Computed values

## ordered SrZr0.5Ti0.5O3 [I4/m, tetragonal], (110) in-plane biaxial strain of -1.5%
PBE results
volume per atom: 13 Å³/atom

## CdCl6PbRb2 [P4/mmm, tetragonal]
PBEsol results
volume per atom: 32 Å³/atom

## SbSi2TaO8 [I-4m2]
MACE-MPA-0 (machine-learned potential) results
volume per atom: 12 Å³/atom

## S4TaY [C2/c, monoclinic]
SevenNet-l3i5 (machine-learned potential) results
volume per atom: 22 Å³/atom

## HfO2 [Pbcn]
r²SCAN results
volume per atom: 12 Å³/atom
lab value: HfO2 (P21/c): volume = 11.53 Å³/atom (diffraction)

## In3NiPd [P3m1, trigonal], uniaxial strain ε = -1.5% along [0001]
PBEsol results
volume per atom: 18 Å³/atom

## AlAsIn2P2 [P3m1, trigonal]
PBEsol results
volume per atom: 25 Å³/atom

## AgO4PSr [Cmcm, orthorhombic]
MACE-MPA-0+D3(BJ) (machine-learned potential) results
volume per atom: 14 Å³/atom

## CaSi2 [I41/amd]
r²SCAN results
volume per atom: 20 Å³/atom
lab value: CaSi2 (P-3m1): volume = 22.25 Å³/atom (diffraction)

## HfMgO6PbTi [F-43m, cubic]
r²SCAN results
volume per atom: 13 Å³/atom

## Sr3P2As4I4 [P3m1]
AM05 results
volume per atom: 35 Å³/atom

## CdPTe3 [C2/m, monoclinic]
PET-OMAD-S+D3(BJ) (machine-learned potential) results
volume per atom: 27 Å³/atom

## ordered In0.5Al0.5Se [Cm, monoclinic]
PBE+D3(BJ) results
volume per atom: 24 Å³/atom

## ordered Sn0.5Si1.5GeC [Pm, monoclinic]
PBE results
volume per atom: 16 Å³/atom

## Co2Cu3 [R-3m, rhombohedral]
MACE-MPA-0 (machine-learned potential) results
volume per atom: 11 Å³/atom

## cubic sodium tantalate [Pm-3m, cubic], (001) in-plane biaxial strain of +2%
LDA results
volume per atom: 13 Å³/atom
lab value: unstrained NaTaO3 (Pm-3m): volume = 12.15 Å³/atom (diffraction)

## Pb3V [Pm-3n, cubic]
PBEsol results
volume per atom: 26 Å³/atom

## cobalt [Fm-3m, cubic]
WC results
volume per atom: 10 Å³/atom
lab value: volume = 11.13 Å³/atom (291 K, diffraction)

## EuGaO3 [C2/m], -0.8% uniaxial strain along [100]
PBEsol results
volume per atom: 14 Å³/atom

## tetragonal SRO [I4/mcm, tetragonal]
SevenNet-l3i5 (machine-learned potential) results
volume per atom: 13 Å³/atom
lab value: SrRuO3 (Pnma): volume = 12.08 Å³/atom (diffraction)

## ordered Hf0.5Zr0.5N [Pmmn, orthorhombic]
PBEsol results
volume per atom: 12 Å³/atom

## CuPt-ordered InP0.5As0.5
PBEsol results
volume per atom: 27 Å³/atom

## BiSb3SeTe5 [Cm, monoclinic]
PBE+D3(BJ) results
volume per atom: 31 Å³/atom

## O8Si2SnTi [P3, trigonal], at 4 GPa
PBEsol results
volume per atom: 17 Å³/atom

## ordered In0.5Ga0.25Al0.25Sb [P-4m2, tetragonal]
r²SCAN results
volume per atom: 32 Å³/atom

## chromium antimonide [Pnma, orthorhombic], at 10 GPa
PBE results
volume per atom: 18 Å³/atom
lab value: CrSb (P63/mmc) at ambient pressure: volume = 19.88 Å³/atom (diffraction)

## NbSnBi [Cc]
PBE results
volume per atom: 24 Å³/atom

## C4Mo3Ta [Pm-3m, cubic]
PBEsol results
volume per atom: 10 Å³/atom

## AsClLaRb [R3m, rhombohedral]
PBE+D3(BJ) results
volume per atom: 33 Å³/atom

## CoCu2Pt [P4mm, tetragonal]
MACE-MPA-0 (machine-learned potential) results
volume per atom: 13 Å³/atom

## Sn3CuO4 [R3m], at 1 GPa
rev-vdW-DF2 results
volume per atom: 16 Å³/atom

## tantalum pentoxide [Cmmm, orthorhombic], (010) in-plane biaxial strain of -1%
PBEsol results
volume per atom: 14 Å³/atom
lab value: unstrained Ta2O5 (Pmmm): volume = 12.73 Å³/atom (diffraction)